Calculated properties

orthorhombic Co₃Pd (space group Imm2, No. 44), under uniaxial strain of -3% in the [100] direction / SevenNet-0 (machine-learned potential) / mean atomic volume: 12.1 Å³ per atom
trigonal GaIn₃S₂Se₂ (space group P3m1, No. 156), biaxially strained by -2% in the (0001) plane / PET-OMat-S+D3(BJ) (machine-learned potential) / mean atomic volume: 25.9 Å³ per atom
monoclinic YNbO₄ (yttrium orthoniobate) (space group P2₁, No. 4) / MACE-MPA-0 (machine-learned potential) / mean atomic volume: 12.5 Å³ per atom; vs measured: YNbO4 (C2/c): volume = 12.22 Å³/atom (diffraction)
trigonal AlAs₂B₃N₂ (space group P3m1, No. 156) / DFT (r2SCAN) / mean atomic volume: 11.1 Å³ per atom
monoclinic HfNiPZr (space group P2₁/m, No. 11) / MACE-MPA-0 (machine-learned potential) / mean atomic volume: 16.4 Å³ per atom
triclinic GeSSe (space group P1, No. 1) / DFT (LDA) / mean atomic volume: 23.6 Å³ per atom
trigonal SeTeW (space group P3m1, No. 156), 2 GPa / DFT (LDA) / mean atomic volume: 21.3 Å³ per atom
ZrTiO4 (space group P-4m2) / DFT (r2SCAN) / mean atomic volume: 10.6 Å³ per atom
fluorite-type AuIn₂ / DFT-PBEsol / mean atomic volume: 23.1 Å³ per atom; vs measured: volume = 22.91 Å³/atom (diffraction)
orthorhombic BeHg₂Te₃ (space group Imm2, No. 44) / DFT-PBE / mean atomic volume: 31.4 Å³ per atom
tetragonal MoReS₆ (space group P4/m, No. 83), 4 GPa / SevenNet-l3i5 (machine-learned potential) / mean atomic volume: 20.5 Å³ per atom
half-Heusler HfNiSi / SevenNet-l3i5 (machine-learned potential) / mean atomic volume: 16.3 Å³ per atom
tetragonal Ba₂O₆PbZr (space group P4/mmm, No. 123) / DFT (r2SCAN) / mean atomic volume: 15.4 Å³ per atom
orthorhombic Co₂NiRuSi₈ (space group Cmmm, No. 65), biaxially strained by -1% in the (001) plane / GFN1-xTB (tight binding) (remark: doubtful: it relaxed to a cell whose proportions differ from the given one's by over 8%) / mean atomic volume: 14.6 Å³ per atom
K4Na4SiGe3As8 (space group C2), -2.4% biaxial strain in the (001) plane / PET-OMat-S (machine-learned potential) / mean atomic volume: 28.3 Å³ per atom
orthorhombic lanthanum dititanate (space group Cmc2₁, No. 36) / DFT-PBEsol / mean atomic volume: 12.5 Å³ per atom; vs measured: La2Ti2O7 (P21): volume = 12.65 Å³/atom (diffraction)
orthorhombic CoNi₂Si₆ (space group Cmcm, No. 63) / GFN1-xTB (tight binding) (remark: doubtful: it relaxed to a cell whose proportions differ from the given one's by over 8%) / mean atomic volume: 14.7 Å³ per atom
monoclinic As₄Li₄NiPd (space group C2/m, No. 12), biaxially strained by +1% in the (001) plane / DFT-PBEsol / mean atomic volume: 17.3 Å³ per atom
Ni (nickel) / DFT (r2SCAN) / mean atomic volume: 10.5 Å³ per atom; vs measured: volume = 10.94 Å³/atom (293 K, diffraction)
orthorhombic GeNi₂Si (space group Pmm2, No. 25), under uniaxial strain of +1% in the [100] direction / DFT-PBE / mean atomic volume: 12.6 Å³ per atom
cubic Al₄As₃Sb (space group P4̄3m, No. 215), under uniaxial strain of -1.5% in the [001] direction / GFN1-xTB (tight binding) / mean atomic volume: 22.5 Å³ per atom
Zr3GeO8 (space group Immm) / DFT-PBE / mean atomic volume: 12.3 Å³ per atom; vs measured: Zr3GeO8 (I-42m): volume = 10.91 Å³/atom (diffraction)
orthorhombic Al₄TaW (space group Cmmm, No. 65) / DFT-PBE / mean atomic volume: 15.9 Å³ per atom
rhombohedral MgO₂Zn (space group R3m, No. 160), biaxially strained by +1.2% in the (0001) plane / DFT-PBEsol / mean atomic volume: 12.0 Å³ per atom